Simulation summary

| compound | space group | case | functional | remark | result | measured |
|---|---|---|---|---|---|---|
| C1 Ca1 F1 K1 O3 (11-20) | P-6m2 | 10.3 Å thin film | HSE06 hybrid DFT | - | conduction band minimum below the vacuum level 1.44 eV | - |
| Bi1 Sb1 Se3 | R3m | 2D slab, 3 ML | DFT-LDA | doubtful | E_vac − E_VBM 5.54 eV | - |
| lead silicide (PbSi11) | P3m1 | boron-for-silicon substitution (B_Si) (site 5 of 11), 1-in-44 replacement | DFT (PBE) | doubtful: it includes the strain energy of another functional's geometry | substitution energy E_sub 0.45 eV | - |
| Mo2 S1 Se3 | P3m1 | neutral selenium vacancy (V_Se) (site 1 of 3), 24-atom simulation cell | PBE+D3(BJ) | - | mean outward relaxation of the nearest neighbours around the defect -0.050 Å; largest displacement magnitude among host-lattice atoms 0.063 Å | - |
| FeCo2 intermetallic | - | (0001) thin film, approximately 12 Å thick, {111} in cubic notation | DFT (PBEsol) | - | net magnetic moment μ 1.93 μ_B/atom | - |
| B1 Ga1 P2 | Pmc2_1 | - | DFT (PBEsol) | - | formation enthalpy -0.26 eV/atom | - |
| Ni2B (dinickel boride) | I4/mcm | - | DFT (PBEsol) | - | density of electronic states g(E) within roughly 0.2 eV on either side of the Fermi level 0.636 states/eV per atom | - |
| LaCuOSe (lanthanum copper oxyselenide) | P4/nmm | sulfur-for-selenium substitution (S_Se), 1-in-8 replacement | DFT (PBE) | - | substitution energy E_sub -0.12 eV | - |
| NbSe2 (niobium diselenide) | P6_3/mmc | 2D slab, 1-layer-thick film | r2SCAN meta-GGA | - | vacuum work function 5.65 eV | NbSe2 (P63/mmc): work function 5.9 eV |
| Ge1 Si1 W1 (100) | I4mm | 8.1 Å thin film | DFT (PBE) | doubtful: it includes the strain energy of another functional's geometry | γ_surf 2.23 J/m2 | - |
| PtGa2 intermetallic | I4/mmm | zinc-for-gallium substitution (Zn_Ga), 6.25% Zn doping, -0.8% biaxial strain in the (001) plane | DFT (PBE) | - | density of electronic states g(E) within roughly 0.4 eV on either side of the Fermi level 0.391 states/eV per atom | - |
| TiPt3 intermetallic | - | (111) thin film, thickness ≈ 9 Å, Ir substituted for the outermost Pt | DFT-LDA | - | density of electronic states g(E) within roughly 0.2 eV on either side of the Fermi level 0.840 states/eV per atom | - |
| FeB-type titanium monosilicide | Pnma | zirconium-for-titanium substitution (Zr_Ti), 1-in-16 replacement | DFT (PBE) | - | density of electronic states g(E) within roughly 0.4 eV on either side of the Fermi level 0.420 states/eV per atom | - |
| chalcopyrite copper gallium diselenide | - | arsenic-for-selenium substitution (As_Se), 25% As doping, +1.2% biaxial strain in the (001) plane | DFT (PBEsol) | - | a-axis lattice constant 5.657 Å; c 10.94 Å; doped-site bond distance d_avg, averaged over the 4 nearest neighbours 2.385 Å; relative change in volume per atom -0.103 % | - |
| I4 Nb1 S2 Se2 Ta1 | - | 2D slab | PBE0@PBE | - | calculated bandgap 2.91 eV | - |
| C54 titanium disilicide | Fddd | - | AM05 | - | density of electronic states g(E) within roughly 0.2 eV on either side of the Fermi level 0.371 states/eV per atom | - |